Simulation summary

compound & symmetry & system & measured & method & remark & result \\
\hline
(031)-oriented H$_2$OZn surface & No. 62 & - & - & r²SCAN & - & surface energy 0.37 J/m² \\
CuGe$_{64}$ & No. 166 & - & - & r²SCAN & - & bulk modulus 68 GPa \\
Br$_2$S$_2$Ta & No. 12 & - & - & r2SCAN+rVV10 & - & shear modulus 16 GPa; Young's modulus 41 GPa \\
AlAsGeO$_6$ & No. 1 & - & - & r²SCAN & - & net moment 0.00 μB per atom \\
O$_{12}$TaWY$_5$ & No. 2 & - & - & r²SCAN & - & energy of formation -3.50 eV per atom \\
AlNiTi & No. 74 & - & - & r²SCAN & - & largest atomic moment 0.77 μB; magnetisation 0.30 T; size of the spin polarisation at Fermi level 24 %; lead of parallel spins over the best other order 13 meV per magnetic atom \\
Mg$_2$S$_3$Tl$_2$ & No. 166 & - & - & HSE06 & - & calculated band gap 1.76 eV \\
MgNiO$_7$Sb$_2$ & No. 2 & - & - & r2SCAN+U & - & calculated least direct gap 1.79 eV \\
Al$_{15}$CrN$_{16}$ & No. 156 & - & - & r²SCAN & - & volume 10.5 Å³ per atom \\
columbite-type NiO$_6$V$_2$ & No. 60 & - & - & r2SCAN+U+rVV10 & - & bulk modulus 177 GPa \\
MgO$_6$Zn$_5$ & No. 8 & - & - & HSE06 & - & volume 11.9 Å³ per atom \\
Cr2GeO6 & P42/mnm & - & - & r²SCAN & - & density 5.36 g/cm³; energy above competing phases 32 meV/atom; cohesive energy 5.13 eV/atom; states at Fermi level 0.13 per eV per atom \\
NiO$_{18}$Ti$_8$ & No. 12 & - & - & HSE06 & - & calculated band gap 2.22 eV \\
CaSn(PO4)2 & C2/m & - & - & r²SCAN & - & shear modulus 53 GPa; Young's modulus 129 GPa \\
CaFe2O4-type CaGa$_2$O$_4$ & - & - & CaGa2O4 (P21/c): volume 13.29 Å³/atom (diffraction) & HSE06 & - & volume 10.3 Å³ per atom \\
Ac$_3$Pd$_{12}$S$_{16}$Th & No. 202 & - & - & r²SCAN & - & bulk modulus 106 GPa \\
O$_6$SSr$_3$ & No. 36 & - & - & HSE06 & - & energy of formation -2.41 eV per atom \\
LaPd$_6$Sn & No. 123 & - & - & r²SCAN & - & density 10.77 g/cm³; energy above competing phases 33 meV/atom; cohesive energy 4.60 eV/atom; states at Fermi level 0.21 per eV per atom \\
(011)-oriented O$_3$SbSr surface & No. 14 & - & - & r²SCAN & - & surface energy 0.34 J/m² \\
F$_3$MgTl fluoroperovskite & - & - & - & HSE06 & - & calculated least direct gap 5.34 eV \\
(110)-oriented Nb$_2$Re$_3$Ta surface & No. 65 & - & - & r²SCAN & - & surface energy 3.57 J/m² \\
RbY4TaO9 & P21/m & - & - & HSE06 & - & calculated band gap 5.19 eV \\
Rh4Ir2In3SbS4 & P2 & - & - & HSE06 & - & energy of formation -0.64 eV per atom \\
(100)-oriented Cu$_2$MgZr$_2$ surface & No. 127 & - & - & r²SCAN & - & surface energy 1.78 J/m² \\
AlO$_3$Sc & No. 185 & - & - & HSE06 & - & calculated band gap 6.35 eV \\
As2Te3 & P21/c & - & band gap 1.0 eV & HSE06 & - & calculated band gap 1.10 eV \\
BeSiN2 & Pca21 & (110) surface & - & r²SCAN & - & surface energy 2.47 J/m² \\
GaLi$_2$O$_8$RhTi$_2$ & No. 36 & - & - & HSE06 & - & calculated least direct gap 3.01 eV \\
MgO$_3$S$_2$ & No. 62 & - & - & r²SCAN & - & net moment 0.00 μB per atom \\
Re$_2$Sc$_2$Ta$_2$W$_3$ & No. 107 & - & - & r2SCAN+rVV10 & the magnetic order is undecided & largest atomic moment 0.53 μB; magnetisation 0.06 T; size of the spin polarisation at Fermi level 8 %; lead of parallel spins over the best other order 0.0 meV per magnetic atom \\
AsH$_4$Si$_2$ & No. 148 & neutral silicon vacancy (V$_{Si}$), Si-rich & - & r²SCAN & - & defect formation energy 0.18 eV \\
Ta6NiOs & Pm-3 & (312) surface, no spin & - & r²SCAN & - & surface energy 3.00 J/m² \\